Computed values

| Crystal | Space group | System | Method | Calculated band gap [eV] | lab value |
|---|---|---|---|---|---|
| K₂Se | Fm3̄m | in the K₂Te lattice | HSE06@PBE | 2.49 | - |
| AgAsClIn | I2₁2₁2₁ | - | HSE06@PBE | 0.95 | - |
| RuS₂ | Pa3̄ | in the FeS₂ lattice | HSEsol | 1.33 | unstrained RuS2 (Pa-3): band gap 1.3 eV (single crystal, optical) |
| HfO₈Ti₂Zr | I4̄ | - | GLLB-SC | 5.55 | - |
| rhombohedral SbI3 | R-3 | - | PBE+D3(BJ) | 2.00 | band gap 2.1 eV (single crystal, 295 K, optical absorption) |
| AlO₆Sr₂Ta | P4/mmm | - | HSE06@PBE | 3.02 | - |
| AlCu₂GaO₄ | P3̄m1 | - | DFT (PBE) | 1.38 | CuAl0.5Ga0.5O2 (alloy, R-3m): band gap 2.84 eV (optical absorption) |
| cristobalite-type AsBO₄ | - | +3% biaxial strain parallel to (110) | HSE06@PBE | 6.40 | - |
| Li4NCl | R-3m | -3% biaxial strain in the (0001) plane | GW (G₀W₀@PBE) | 2.90 | - |
| Hf3Se4Te2 | P3m1 | - | rVV10 | 0.00 | - |
| CoNiPt₂Si₂ | R3̄m | - | DFT (LDA) | 0.00 | - |
| high-temperature clinoenstatite (MgO₃Si) | C2/c | - | DFT (r2SCAN) | 5.18 | MgO3Si (enstatite, Pbca): band gap 8.8 eV (300 K, normal-incidence specular reflectance) |